Computed values

CmCl3 (P63/m, No. 176), (10-10) face, 6.4 Å film by DFT-r2SCAN -> ionization potential 7.98 eV
GaInSe2 (Pmm2, No. 25), two-dimensional structure, 2 layers by MACE-MPA-0+D3(BJ) (machine-learned potential) -> cleavage energy 0.28 J/m²
ZrAlNb2C3 (Cm) by PET-OMAD-S (machine-learned potential) -> bulk modulus B_0 181 GPa
AlFeF6 (P-31c, No. 163) by r2SCAN+rVV10 -> highest spin magnetic moment among all atomic sites 4.207 μB
Pb3SSeTe (C2/m, No. 12), (1 0 0) face, 13.0 Å film by DFT-r2SCAN -> surface energy per unit area 0.27 J/m²
VTiHf3N5 (R3m, No. 160), neutral point defect Ti_Hf (site 3 of 3), 40-atom cell by DFT-r2SCAN (remark: doubtful: the cells may differ in a second way, such as a distortion that only some of them made, so their differences needn't come from the stated change) -> max. displacement of host atoms 0.196 angstrom
IrMnTi4 (P4/mmm, No. 123) by MACE-MPA-0 (machine-learned potential) -> cell volume per atom 14.9 Å^3/atom
LaKGeSe4 (P21, No. 4), neutral point defect Ge_Se (site 1 of 4), 28-atom cell, from the pure elements by AM05 (remark: doubtful: it includes the strain energy of another functional's geometry) -> energy of formation 3.11 eV
Rb4SSe (P4/mmm), (101) surface, 18.0 Å film by DFT-HSE06 -> ionization potential 3.47 eV
SnCdAs2 (P-4m2, No. 115), point defect Se_As, 1 in 16 by DFT-HSE06 -> calculated energy of the lowest unoccupied state relative to the highest occupied state 0.000 eV
TaWSSe3 (P-3m1), neutral W-on-Ta antisite, 36-atom cell, from the pure elements by rVV10 -> energy of formation 0.72 eV
ZnCaAsCl (R-3m, No. 166) by HSE06+D3 -> cell volume per atom 23.5 Å^3/atom
Zr2NbPd (P4/mmm) by PET-OMAD-S (machine-learned potential) -> bulk modulus B_0 127 GPa
anti-NiAs-type RhB, (10-10) face, 5.8 Å film by DFT-r2SCAN -> DOS within ~0.2 eV of E_F 0.198 states/eV per atom
PtCs2P2 (Cmcm, No. 63), neutral point defect V_Cs (14-fold site), 30-atom cell by DFT-HSE06 -> calculated energy of the lowest unoccupied state relative to the highest occupied state 0.000 eV
A15 Ti3Ir (Pm-3n), Zn substituting for Ti, 4.17% Zn by optB86b-vdW -> DOS within ~0.4 eV of E_F 1.275 states/eV per atom
In2Pd4ZrHf (P-6m2, No. 187), (11-20) face, 6.7 Å film by DFT-PBEsol -> vacuum work function 4.49 eV
Al2GaPSb2 (Imm2, No. 44), (1 0 0) face, 6.3 Å film by vdW-DF2 -> ionization potential 5.18 eV
InLa7 (Fm-3m, No. 225), neutral point defect V_La (next to 2 In and 10 La), 32-atom cell by mBEEF -> DOS within ~0.4 eV of E_F 1.426 states/eV per atom
Pt6Co5Fe (P4/mmm, No. 123), point defect Mn_Co (site 2 of 3), 10% Mn by DFT-PBEsol -> cell parameter a 2.665 angstrom, cell parameter along the c axis 22.14 angstrom, average distance from the impurity site to the 12 nearest atoms 2.664 angstrom, atomic volume change ΔΩ/Ω_0 0.662 %
Sc2Ge (P4/nmm, No. 129), (1 0 1) face, 10.6 Å film by rev-vdW-DF2 (remark: doubtful: it includes the strain energy of another functional's geometry) -> surface energy per unit area 1.66 J/m²
Rh3MoTi4 (P4/mmm, No. 123) by DFT-r2SCAN -> cell parameter a 3.127 angstrom, cell parameter along the c axis 12.28 angstrom, mass density 8.244 g/cm³, mean distance to the closest neighbouring atom 2.661 angstrom, mean interatomic distance between molybdenum and its 8 nearest neighbouring atoms 2.676 angstrom
Pd3B (Pnma), Cu substituting for Pd (13-fold site), 1 in 24 by DFT-HSE06 (remark: doubtful: it includes the strain energy of another functional's geometry) -> ΔE_sub 0.49 eV
TaZrS2Te2 (P3m1, No. 156), neutral point defect Ta_Zr, 24-atom cell, from the pure elements by PET-OMAD-S (machine-learned potential) (remark: doubtful: it includes the strain energy of another functional's geometry) -> energy of formation 1.70 eV
OsTiSr2O6 (Fm-3m, No. 225), point defect N_O, 1 in 18 by DFT-HSE06 (remark: doubtful: the cell isn't fully relaxed) -> DOS within ~0.4 eV of E_F 0.198 states/eV per atom
RhCr8 (I4/mmm, No. 139) by PET-OMat-S (machine-learned potential) -> VRH shear modulus G 85.54 GPa, Young's modulus (Voigt–Reuss–Hill average) 225.8 GPa, elastic tensor component C11 334.8 GPa, elastic tensor component C12 155.6 GPa, elastic tensor component C13 132.4 GPa, elastic tensor component C33 370.3 GPa
tetradymite (Bi2Te2S) (R-3m, No. 166) by r2SCAN+D3(BJ) -> calculated max. energy gap near E_F 0.612 eV, calculated energy of the lowest unoccupied state relative to the highest occupied state 0.612 eV; vs observed: band gap 0.22 eV (polycrystal, from the Seebeck coefficient against temperature)
Al2PdFe2B2 (Cmmm, No. 65), (1 0 0) face, 5.8 Å film by DFT-r2SCAN -> vacuum work function 4.41 eV
InRh2Si (P4/mmm, No. 123), point defect Ag_In, 1 in 8 by DFT-r2SCAN -> DOS within ~0.4 eV of E_F 0.277 states/eV per atom
W2Ir3Co3 (P-6m2) by OFR2 (remark: doubtful: it includes the strain energy of another functional's geometry) -> formation energy per atom -0.20 eV/atom
2H-WTe2 by optPBE-vdW -> cell volume per atom 27.0 Å^3/atom
Ni3CoFe2 (P-3m1, No. 164), (11-20) face, 4.9 Å film by DFT-PBEsol -> DOS within ~0.2 eV of E_F 1.209 states/eV per atom, spin polarization around the Fermi energy -66.48 %, highest spin magnetic moment among all atomic sites 2.961 μB